Calculated properties

Compound & Symmetry & Case & Theory & Remark & Result & expt. \\
\hline
tetragonal Au1 B2 Co1 Er1 & I-4m2 & on the lattice of ErCoCuB2 & DFT-PBE & - & density of states N(E) averaged over approximately E$_{F}$ ± 0.2 eV 3.068 states/eV per atom; degree of spin polarisation around E$_{F}$ -82.63 %; largest local spin magnetic moment μ$_{spin}$ 2.593 μ_B & - \\
monoclinic Ag1 As1 Mn1 S3 & Cc & - & DFT-PBE & not the ground state; doubtful & CBM effective mass 1.73 m0 & - \\
Ge3Si & R3m & - & DFT (LDA) & - & ΔH$_{f}$ 0.01 eV atom⁻¹ & - \\
ReO3-type tungstic oxide & - & +1.6% biaxial strain in the (001) plane & GW (G₀W₀@LDA) & - & calculated VBM–CBM gap 1.06 eV & unstrained WO3 (phase not stated): band gap = 2.8 eV (indirect, approximate) \\
tetragonal HfGeO$_{4}$ (hafnium germanate) & P-4m2 & at 3 GPa & DFT-PBE & doubtful & calculated VBM–CBM gap 1.05 eV & - \\
cubic Al1 Co1 Cu1 Ni1 & F-43m & - & PET-OMat-S (machine-learned potential) & not the ground state & average volume per atom 11.6 Å³/atom & - \\
rhombohedral C2 Ta1 Y1 & R-3m & - & r2SCAN+SOC & - & ΔH$_{f}$ -0.69 eV atom⁻¹ & - \\
LaSi2TaO8 & I-4m2 & - & revTPSS & doubtful & CBM effective mass 2.27 m0 & - \\
tetragonal Br1 Cs2 I5 Pb1 & I4mm & - & PET-OMAD-S (machine-learned potential) & without LO-TO splitting & highest-frequency Γ mode without LO–TO splitting 133 1/cm & - \\
tetragonal C2 Hf1 Ta1 & P-4m2 & - & vdW-DF & - & ΔH$_{f}$ -0.45 eV atom⁻¹ & - \\
rhombohedral Bi1 Li2 Nb1 O6 & R3 & - & DFT-r2SCAN & - & calculated VBM–CBM gap 1.99 eV & - \\
cubic Hf1 O6 Sr2 Zr1 & Fm-3m & - & r2SCANh & - & calculated VBM–CBM gap 4.95 eV & - \\
tetragonal Au1 Pb2 Zr1 & P4/nmm & - & EAM (force field) & doubtful: it relaxed to a cell whose proportions differ from the given one's by over 8% & bulk modulus B 53 GPa & - \\
cubic As (arsenic) & Im-3m & at 0.5 GPa & MACE-MPA-0 (machine-learned potential) & - & average volume per atom 18.9 Å³/atom & As (R-3m) at ambient pressure: volume = 21.53 Å³/atom (diffraction) \\
orthorhombic F2 S2 Si1 Sn1 & Pmn2$_{1}$ & - & PBE+D2 & doubtful: it includes the strain energy of another functional's geometry & ΔH$_{f}$ -1.44 eV atom⁻¹ & - \\
hexagonal Cu3 Pt9 Ta3 V1 & P-6m2 & - & DFT-PBE & - & ΔH$_{f}$ -0.44 eV atom⁻¹ & - \\
alpha-quartz SiO2 & P3221 & +2% uniaxial strain along [1-100] & CHGNet 0.3.0+D3(BJ) (machine-learned potential) & - & lowest zone-center optical phonon frequency (negative if imaginary) 108.3 1/cm & - \\
Cu2FeSnS4 & Fmm2 & +1.5% biaxial strain in the (100) plane & DFT (LDA) & - & average volume per atom 18.7 Å³/atom & unstrained Cu2FeSnS4 (P-42m): volume = 19.84 Å³/atom (diffraction) \\
orthorhombic ZrSiO$_{4}$ (zirconium(IV) silicate) & Cmmm & - & LDA+U & - & lowest zone-center optical phonon frequency (negative if imaginary) 129.0 1/cm & - \\
trigonal ordered Ge$_{0.5}$Si$_{0.5}$C & P3m1 & +3.6% biaxial strain in the (11-20) plane & DFT-r2SCAN & - & lowest zone-center optical phonon frequency (negative if imaginary) 211.5 1/cm & - \\
cubic Cr3 Cu1 N1 & Pm-3m & - & DFT-PBE & doubtful: a missing or small moment may come from starting with too little spin, or none & average volume per atom 10.8 Å³/atom & - \\
monoclinic Al1 Ga2 N3 & Cc & - & DFT-PBE & - & average volume per atom 11.5 Å³/atom & - \\
monoclinic Al1 B1 N2 & C2/m & at 1.5 GPa & HSE06@PBE & - & calculated VBM–CBM gap 4.37 eV & - \\
rock-salt SnSb & Fm-3m & +2% uniaxial strain along [111], other dimensions held & optB86b-vdW & doubtful: the k-mesh, or the interpolation on it, may be too coarse & density of states N(E) averaged over approximately E$_{F}$ ± 0.2 eV 0.496 states/eV per atom; average v$_{F}$ 12.80 10⁵ m/s & - \\
cubic YScO$_{3}$ (yttrium orthoscandate) & Pm-3m & - & DFT-PBEsol & doubtful: it includes the strain energy of another functional's geometry & energy difference ΔE with respect to the P3m1 phase 404.4 meV atom⁻¹ & - \\
cubic Fe13 Sn3 & Pm-3m & on the lattice of Fe13Ge3 & DFT-PBE & - & density of states N(E) averaged over approximately E$_{F}$ ± 0.4 eV 0.895 states/eV per atom; degree of spin polarisation around E$_{F}$ -2.09 %; largest local spin magnetic moment μ$_{spin}$ 2.472 μ_B & - \\
PbO (plumbous oxide) & - & 2D sheet, +1.5% biaxial strain in its plane & DFT-PBE & - & strain energy per atom 2.902 meV atom⁻¹; average in-plane stress (tensile positive) 0.687 N/m & - \\
orthorhombic ordered Sn$_{0.5}$Ge$_{0.5}$O$_{2}$ & Cmmm & +5.4% shear strain between [001] and [010] & rigid-ion Morse (force field) & without LO-TO splitting & highest-frequency Γ mode without LO–TO splitting 921 1/cm & - \\
calcite LuBO3 & R-3c & - & DFT-PBEsol & - & calculated VBM–CBM gap 4.96 eV & - \\
tetragonal Cs1 Mn1 Sb1 & P4/nmm & - & DFT-r2SCAN & - & net magnetic moment μ 0.00 μB per atom & - \\
hexagonal Pb1 S3 V1 & P6$_{3}$/mmc & - & DFT (LDA) & - & density of states N(E) averaged over approximately E$_{F}$ ± 0.2 eV 0.697 states/eV per atom; degree of spin polarisation around E$_{F}$ 62.38 %; largest local spin magnetic moment μ$_{spin}$ 0.399 μ_B & - \\
monoclinic S5 Sn2 Te3 Ti2 & Pm & +2.4% biaxial strain in the (001) plane & PBE+D3(BJ) & - & density of states N(E) averaged over approximately E$_{F}$ ± 0.4 eV 0.400 states/eV per atom; strain energy per atom 9.006 meV atom⁻¹; mean in-plane stress (negative in compression) 2.432 GPa & - \\